Formula & Symmetry & System & Theory & Remark & Result & lab value \\
\hline
cubic Ba2BiTaO6 & Fm-3m & - & BLYP & - & calculated E_g^dir 2.860 eV & Ba2BiTaO6 (R-3): band gap 3.2 eV (film, 40 nm, optical absorption) \\
Al4HfZrC5 & R3m & at 1.5 GPa & BLYP & - & average DOS within approximately ±0.4 eV of the Fermi level 0.150 states/eV per atom & - \\
GeSi2O6 & C2 & +2.4% uniaxial strain along [001] & HSE06@PBE & - & calculated E_g^dir 6.812 eV & - \\
Cd4Zn2SSe5 & P3m1 & -1.5% biaxial strain in the (0001) plane & r2SCAN meta-GGA & - & a-axis lattice constant 4.122 Å; c lattice constant 20.99 Å; D_calc 5.416 g/cm3; mean NN distance 2.518 Å; shortest center-to-vertex distance in the Zn coordination polyhedron 2.444 Å; maximum first-shell Zn–neighbour separation r_max 2.500 Å & - \\
ordered InSe0.75S0.25 & P-3m1 & P-3m1 order with 17% unlike pairs & PET-OMAD-S+D3(BJ) (machine-learned potential) & - & G_VRH 17.15 GPa; VRH Young's modulus 44.38 GPa; max. Γ phonon freq. (computed cell) 270.6 cm^-1; total-energy difference E − E(ordered P3m1) 0.363 meV/atom & - \\
InAlO3 & R32 & -4.5% biaxial strain in the (0001) plane & DFT (PBEsol) & - & calculated electronic band gap 2.92 eV & - \\
tungsten(IV) telluride (WTe2) & - & atomically thin sheet, +1.6% biaxial strain in its plane & DFT (PBEsol) & without LO-TO splitting & highest phonon wavenumber at q = 0 (without LO–TO splitting) 244 cm^-1 & - \\
SrPbZr2O6 & Pmm2 & - & DFT (PBE) & doubtful & CBM effective mass 1.26 m₀ & - \\
Rb2OsBr6 & Fm-3m & - & DFT (PBEsol) & - & average DOS within approximately ±0.2 eV of the Fermi level 0.551 states/eV per atom; spin polarisation near the Fermi level -98.25 %; maximum local spin moment 1.161 Bohr magnetons & - \\
BC2As & Pmm2 & -1% biaxial strain in the (100) plane & DFT (PBEsol) & - & atomic volume 9.0 A^3/atom & - \\
Ga2In2AsSb3 & Pm & -1% biaxial strain in the (100) plane & DFT-LDA & - & total energy per atom referenced to zero strain 2.089 meV/atom; average in-plane stress (tensile positive) -1.178 GPa & - \\
MnFe6Co & P4/mmm & P4/mmm order with 100% unlike pairs & DFT-LDA & doubtful: it includes the strain energy of another functional's geometry & energy difference ΔE with respect to the P4/mmm arrangement having 0% dissimilar-atom pairs 6.650 meV/atom & - \\
TiVCo2Si2 & Pmn21 & +0.75% biaxial strain in the (001) plane & r2SCAN meta-GGA & - & atomic volume 12.4 A^3/atom & - \\
B1 calcium monoselenide & - & +0.75% uniaxial strain along [110] & SCAN & - & calculated electronic band gap 2.50 eV & unstrained CaSe (NaCl type, Fm-3m): band gap 3.85 eV (single crystal, 2 K, indirect, X conduction band to Gamma valence band) \\
Hf2CO & R-3m & - & DFT (PBE) & - & atomic volume 12.2 A^3/atom & - \\
CNTS (Cu2NiSnS4) & Fmm2 & - & WC & - & atomic volume 18.7 A^3/atom & - \\